DFT results

At the r2SCAN level, Sn₃Ge₈Pb (P3m1, No. 156) (-2.25% biaxial strain in the (11-20) plane) shows a min. optical phonon freq. at Γ (imag. as negative) of 24.83 cm^-1.
According to optB88-vdW, ordered HgS₀.₅Se₀.₅ (I4₁/amd, No. 141) (at 2 GPa) has a V/N of 22 Å^3/atom.
According to rVV10, In₂Sb₂Te₃Se₃ (Pm, No. 6) has a maximum zone-centre vibrational frequency of the computational cell of 174.3 cm^-1 and a mixing enthalpy with respect to R3m InSbTe₃ and R3m InSbSe₃ of 13.45 meV/atom.
According to WC, ordered CdS₀.₆Se₀.₄ (R-3m, No. 166) has a ΔHf of -0.6 eV per atom.
At the HSE06 level, LuInSi2O7 (C2) shows a calculated minimum direct energy gap of 5.418 eV.
Measurements on unstrained GeAsSe (Pnna) find a volume of 24.94 Å³/atom (diffraction). According to rVV10, GeAsSe (Pnna, No. 52) (-1.5% biaxial strain in the (001) plane) has a V/N of 26 Å^3/atom.
At the r2SCAN+SOC level, Ca₂PdCuAl₄ (Amm2, No. 38) shows a V/N of 20 Å^3/atom.
As measured, CoTe2 (Pnnm) has a Debye temperature of 273.1 K (orthorhombic marcasite, single crystal, calorimetric, heat capacity). According to PBEsol, cobalt ditelluride (Pnnm, No. 58) has a Debye temperature from elastic constants of 295.4 K.